Formula; Space group; System; Method; Volume [Å³ per atom]; experimental value
LiGe3SbTe5; R3m; -; r2SCAN; 28; -
ScPtSi; Pnma; -; r2SCAN+rVV10; 16; -
Tl2ZnTe2; C2/c; -; r2SCAN+rVV10; 32; -
Y5AsSe4; Immm; -; r2SCAN+rVV10; 24; -
CsSb2S4; P-1; -; r2SCAN+rVV10; 28; -
CaPtP; Pmc21; -; r2SCAN; 20; -
gallium; Fm-3m; spin polarization neglected; r2SCAN; 18; Ga (Cmcm): volume 18.63 Å³/atom (220 K, diffraction)
Co2TcTe4; C2/m; -; r2SCAN+rVV10; 23; -